Calculated properties

Crystal & Symmetry & Case & Theory & Remark & Result & measured \\
\hline
In$_{2}$GaAlSiTe$_{4}$ & P$\bar{3}$m1, #164 & - & strained cells' stresses (r2SCAN+rVV10) & - & longitudinal elastic modulus (AMSET input) 49 GPa & - \\
NdB$_{3}$O$_{6}$ & Pbcn, #60 & - & r2SCAN & 4f moments left out & magnetization M 0.0 μ_B/atom & - \\
GeNb9O9Br20F & Cm & - & r2SCAN, static, by perturbation theory & - & d$_{powder}$(ω = 0) 44.34 pm/V; maximum static SHG coefficient for parallel polarizations 101.62 pm/V & - \\
CsTi$_{2}$SbO$_{6}$ & P$\bar{3}$, #147 & - & Meep, on r2SCAN with the gap of HSE06 & - & polarization extinction ratio (PER) of the wire grid at 193 nm 38.8 dB; wire-grid transmission for the passed polarisation at 193 nm 28 % & - \\
PbIn2S4 & Pnma & - & r2SCAN & - & volume 23 Å3/atom & volume = 22.13 Å³/atom (diffraction) \\
Sc3ZrN4 & Pm-3m & - & PBEsol & - & ρ$_{ph}$(300 K) along the most conductive axis 11.15 μΩ·cm; ratio of the resistivity along the least conductive direction to that along the most conductive 1.00; phonon-limited electrical resistivity at 77 K from the Ziman formula 0.39 μΩ·cm; relative temperature coefficient of the electron-phonon resistivity, d(ln ρ)/dT, at 300 K 0.528 % per K; Drude transport lifetime τ$_{tr}$ at T = 300 K 17.6 fs; ħω_p (PBEsol) 5.00 eV & - \\
CuVMoO6 & C2 & - & r2SCAN & - & maximum local moment m$_{max}$ 0.41 μ_B; μ_0M_s 0.00 T & - \\
Ba$_{3}$ZnAl$_{2}$Si$_{3}$ & P$\bar{6}$2m, #189 & - & r2SCAN+rVV10 & - & shear modulus G 41 GPa; elastic modulus (E) 98 GPa & - \\
GaCr(BO3)2 & R-3 & - & r2SCAN & - & shear modulus G 123 GPa; elastic modulus (E) 309 GPa & - \\
NaHgAsS$_{4}$ & I$\bar{4}$, #82 & - & r2SCAN & - & optical dielectric constant calculated with r2SCAN 5.93 & - \\
HgNiO$_{2}$ & R$\bar{3}$m, #166 & temperature: 300 & Boltzmann equation in PET-OMat, on a structure that the potential relaxed and DFT didn't & - & average phonon thermal conductivity at 300 K from Boltzmann transport with an ML potential 18.86 W/m·K; lattice thermal conductivity along the most conductive direction at 300 K from the Boltzmann transport equation with a machine-learned potential 28.51 W/m·K; LTC in the most thermally resistive direction at 300 K from the phonon Boltzmann equation with MLIP force constants 14.03 W/m·K; max-to-min anisotropy ratio of the phonon thermal conductivity at 300 K from BTE calculations with a machine-learned force field 2.03; mean phonon thermal conductivity κ$_{ph}$ at 300 K for isotopically pure material (Boltzmann transport, machine-learned force field) 19.30 W/m·K; avg. phonon linewidth/frequency (300 K, BTE, ML potential) 1.61 % & - \\
CaMg2WN4 & Pmn21 & - & r2SCAN & - & piezoelectric d coefficient for hydrostatic loading 3.7 pC/N; minimum principal strain per unit electric field along the polar axis -8.4 pC/N; largest shear piezoelectric strain constant 18.3 pC/N; max. thickness-shear k² 13.9 %; sensor FOM (clamped thin film) 13.0 GV/m & - \\
Mg2PbAs2 & P-3m1 & temperature: 300 & Boltzmann equation in r2SCAN+rVV10 & - & mean phonon thermal conductivity κ$_{ph}$ at 300 K calculated using r2SCAN with van der Waals corrections 1.24 W/m·K; r2SCAN BTE phonon thermal conductivity κ$_{ph}$ in the direction of poorest heat conduction at 300 K 1.11 W/m·K; κ$_{L}$ anisotropy (max/min) at 300 K from the r²SCAN phonon BTE 1.19; average phonon linewidth-to-frequency ratio at 300 K from the Boltzmann transport equation with r2SCAN 3.80 %; coherence fraction κ$_{C}$/(κ$_{P}$ + κ$_{C}$) at 300 K from r2SCAN BTE calculations 8.00 % & - \\
Ni$_{5}$Be$_{4}$Si$_{4}$ & P$\bar{4}$3m, #215 & - & anisotropic Eliashberg theory in r2SCAN & - & anisotropic Eliashberg T$_{c}$ (r2SCAN) 6.9 K & - \\
LiNbO$_{2}$ & R3m, #160 & - & r2SCAN+rVV10 & - & theoretical density 5.74 g/cm³; formation energy with respect to competing phases 27 meV atom⁻¹; crystal binding energy relative to isolated atoms 6.15 eV atom⁻¹ & - \\
ordered Cs$_{2}$Mg$_{0.5}$Zn$_{2.5}$Te$_{4}$ & I222, #23 & - & r2SCAN & - & magnetization M 0.0 μ_B/atom & - \\
La$_{2}$GaGe$_{2}$ & C2/m, #12 & - & r2SCAN & - & formation energy from the elements -0.9 eV atom⁻¹ & - \\
Tm$_{4}$PtAl & F$\bar{4}$3m, #216 & - & linear response in r2SCAN & - & electron-phonon coupling constant λ 0.62 & - \\
MgBeBN & P6$_{3}$/mmc, #194 & - & r2SCAN & - & ρ(300 K) for 8 nm × 8 nm wire (r2SCAN, SOC-corrected where applicable) 60.0 μΩ·cm; r2SCAN Drude scattering time τ of electrons at 300 K, including any SOC correction 15.9 fs; r2SCAN Ziman electron-phonon resistivity at 77 K, SOC-corrected where applicable 0.71 μΩ·cm; bare plasma frequency from the r2SCAN functional, after any correction for spin-orbit effects 2.54 eV; relative temperature coefficient of the electron-phonon resistivity, d(ln ρ)/dT, at 300 K 0.657 % per K; resistivity anisotropy ρ$_{max}$/ρ$_{min}$ (r2SCAN, with any spin-orbit correction) 6.87 & - \\
Bi2O2S & Pnnm & - & PBEsol, with HSE06's band energies & - & τ$_{m}$ (holes) 10 fs; full-matrix-element hole mobility along the axis where it is largest 39 cm²/(V s); absolute value of the Seebeck coefficient S at p = 10¹⁸ cm⁻³ (p-type, same model) 540 μV K⁻¹; valence-band DOS mass m*$_{DOS}$ based on HSE06 band energies 2.73 m_0; weighted electron mobility μ(m*$_{DOS}$/m$_{e}$)^(3/2) 26 cm²/(V s); weighted hole mobility μ(m*$_{DOS}$/m$_{e}$)^(3/2) 82 cm²/(V s) & - \\
BaPd5 & P6/mmm & (30-31) surface & r2SCAN & - & electron work function 3.8 eV & - \\
Cd5Te4S & R3m & - & r2SCAN+rVV10 & - & formation energy from the elements -0.5 eV atom⁻¹ & - \\
Na$_{3}$Ag$_{2}$AuS$_{3}$ & Fddd, #70 & - & r2SCANh & - & high-frequency relative permittivity 4.53; wavenumber of the lowest optical phonon at the Γ point 18 cm-1; ω$_{max}$(Γ) with LO–TO splitting 363 cm-1 & - \\
AlGe$_{2}$Si$_{2}$As & Imm2, #44 & - & r2SCAN+rVV10 & - & volume 22 Å3/atom & - \\
La2ThO4Te & P4/mmm & (102) surface & r2SCAN+rVV10 & - & surface formation energy 0.9 J m⁻² & - \\
GdAu$_{3}$O$_{6}$(100) surface & C2/c, #15 & - & r2SCAN & may be polar & surface formation energy 1.2 J m⁻² & - \\
Ga5Al3O12 & Cm & - & HSE06 & - & volume 10 Å3/atom & - \\
Y$_{2}$ScN$_{3}$ & P$\bar{3}$m1, #164 & temperature: 300 & Boltzmann equation in PET-MAD, on a structure that the potential relaxed and DFT didn't & - & average phonon thermal conductivity at 300 K from Boltzmann transport with an ML potential 10.44 W/m·K; lattice thermal conductivity along the most conductive direction at 300 K from the Boltzmann transport equation with a machine-learned potential 10.83 W/m·K; LTC in the most thermally resistive direction at 300 K from the phonon Boltzmann equation with MLIP force constants 10.25 W/m·K; max-to-min anisotropy ratio of the phonon thermal conductivity at 300 K from BTE calculations with a machine-learned force field 1.06; mean phonon thermal conductivity κ$_{ph}$ at 300 K for isotopically pure material (Boltzmann transport, machine-learned force field) 10.45 W/m·K; avg. phonon linewidth/frequency (300 K, BTE, ML potential) 2.31 % & - \\
La$_{2}$Si$_{2}$As$_{2}$P$_{3}$H & P2$_{1}$, #4 & - & r2SCAN & - & formation energy from the elements -0.8 eV atom⁻¹ & - \\
Sn3Ge4Si & C2 & - & r2SCAN+rVV10 & - & lattice thermal conductivity along the most conductive direction at 300 K (BTE, r2SCAN) 18.96 W/m·K & - \\
CrTaO$_{4}$ & P2/m, #10 & temperature: 300 & Boltzmann equation in PET-OMat, on a structure that the potential relaxed and DFT didn't & without scattering by spins & average phonon thermal conductivity at 300 K from Boltzmann transport with an ML potential 16.37 W/m·K; lattice thermal conductivity along the most conductive direction at 300 K from the Boltzmann transport equation with a machine-learned potential 33.01 W/m·K; LTC in the most thermally resistive direction at 300 K from the phonon Boltzmann equation with MLIP force constants 7.05 W/m·K; max-to-min anisotropy ratio of the phonon thermal conductivity at 300 K from BTE calculations with a machine-learned force field 4.68; mean phonon thermal conductivity κ$_{ph}$ at 300 K for isotopically pure material (Boltzmann transport, machine-learned force field) 16.43 W/m·K; a-axis lattice thermal conductivity at 300 K (BTE, machine-learned potential) 7.35 W/m·K & - \\
NbGe & Pnma, #62 & - & r2SCAN & - & volume 18 Å3/atom & - \\